First-principles data

With TASK, we obtain for PdSe2Br2Cl4 (P-1) (at 2 GPa) a computed minimum direct band gap of 1.951 eV. With HSE06, we obtain for BaSnS2 (Pm) a computed minimum direct band gap of 1.292 eV. As measured, BaSnS2 (monoclinic, P21/c) has a band gap of 2.4 eV. With CAM-B3LYP, we obtain for In4Al3As2P5 (R3m, no. 160) a computed minimum direct band gap of 3.911 eV. Calculations on ScVO4 (P2/c, no. 13) with LDA yield a computed minimum direct band gap of 1.992 eV. Experiment gives ScVO4 (I41/amd) an optical gap of 3.49 eV (77 K, lowest band of the luminescence excitation spectrum).